Computed values

With MACE-MPA-0 (machine-learned potential), we obtain for WOs2Ga in P4/mmm an energy of formation of 0.0 eV per atom.

Calculations on B2Al5As4Bi3 in R3m with DFT (r2SCAN) yield an energy of formation of 0.0 eV per atom.

Calculations on Pt2GeSi2 in P63/mmc (at the lattice parameters of Pt2SnSi2) with DFT (PBEsol) yield a density of states within about 0.2 eV of the Fermi level of 0.382 states/eV per atom.

With DFT (PBEsol), we obtain for CuAgSb2Se4 in Pmn21 an energy of formation of -0.2 eV per atom.

Calculations on AgCN in R3m with TPSSh yield a calculated smallest direct gap of 4.675 eV.

Calculations on TiZrPtS6 in P3m1 with r2SCAN+D3(BJ) yield a calculated smallest direct gap of 0.418 eV.

Calculations on Cu2GaMnSe4 in Ama2 with DFT (PBEsol) (remark: not the ground state) yield a volume of 21 Å³ per atom.

Calculations on ZrV2SiC4 in P3m1 (at the lattice parameters of ZrMo2SiC4) with MS-PBEl yield a net moment of 0.2 μB per atom.

Calculations on Fe5Pt4 in I4/mmm (spins alternating (001) planes) with TM yield a net moment of 0.0 μB per atom.

With optPBE-vdW, we obtain for RhPd in I41/amd a density of states within about 0.2 eV of the Fermi level of 1.872 states/eV per atom and a mean Fermi velocity of 2.837 10⁵ m/s.

With PBEsol+SOC, we obtain for NiPtAuZn in P4/mmm (NSP calculation) a density of states within about 0.4 eV of the Fermi level of 0.944 states/eV per atom.

Calculations on Ca4PSe2Cl in I4/mmm with MACE-MPA-0 (machine-learned potential) yield an elastic constant C44 of 23.06 GPa, a Poisson's ratio (Hill average) of 0.233, a longitudinal speed of sound in a polycrystal of 5.161 km/s, a transverse speed of sound in a polycrystal of 3.044 km/s and an elastic Debye temperature of 338.5 K.

With RPA@r2SCAN, we obtain for Sr2NiCuAs2 in P-6m2 (remark: doubtful: it includes the strain energy of another functional's geometry) an energy of formation of -0.9 eV per atom.

Calculations on HgGaCl4 in P-1 (uniaxial strain ε = +2.4% along [100]) with GW (G0W0@r2SCAN) yield a calculated smallest direct gap of 5.379 eV.

With MS2, we obtain for KNaSe in P4/nmm a mean electron mass of 0.28 electron masses.

In the lab, NaMnBi (P4/nmm) shows an ordered moment of 4.5 μB (powder, for Mn, 16 K, neutron diffraction). With TASK, we obtain for NaMnBi in P4/nmm a largest spin moment on one atom of 4.432 μB.

Calculations on PuGe in Pnma (+1.5% biaxial strain in the (100) plane) with hybrid DFT (HSE06) yield a calculated band gap of 0.0 eV.

Calculations on Cu3InSe6 in Cmmm with DFT (PBEsol) yield an energy of formation of -0.1 eV per atom.

Calculations on C26H18N4Ni in Cmc21 with revPBE0 (remark: doubtful: the k-mesh, or the interpolation on it, may be too coarse) yield a calculated smallest direct gap of 2.805 eV.

Calculations on CaCuCl6 in R-3 with SevenNet-0 (machine-learned potential) yield an elastic constant C44 of 12.92 GPa, a Poisson's ratio (Hill average) of 0.355, a longitudinal speed of sound in a polycrystal of 3.255 km/s, a transverse speed of sound in a polycrystal of 1.543 km/s and an elastic Debye temperature of 177.3 K.

With rev-vdW-DF2, we obtain for HgS (mercury(II) sulfide) in P63/mmc a density of states within about 0.2 eV of the Fermi level of 0.275 states/eV per atom, a mean Fermi velocity of 3.964 10⁵ m/s and an energy relative to the P3221 structure of 200.6 meV/atom.

With DFT (PBEsol), we obtain for RaPbCl6 in R-3 a calculated band gap of 1.3 eV.

Calculations on Sr2HfPtO6 in Fm-3m (at p = 10 GPa) with DD-RSH-CAM yield a calculated band gap of 5.1 eV.

With DFT (PBEsol), we obtain for Cs2SiF6 in Fm-3m (-1% biaxial strain in the (111) plane) an energy relative to the unstrained cell of 0.361 meV/atom and a mean in-plane stress, positive in tension of -0.289 GPa.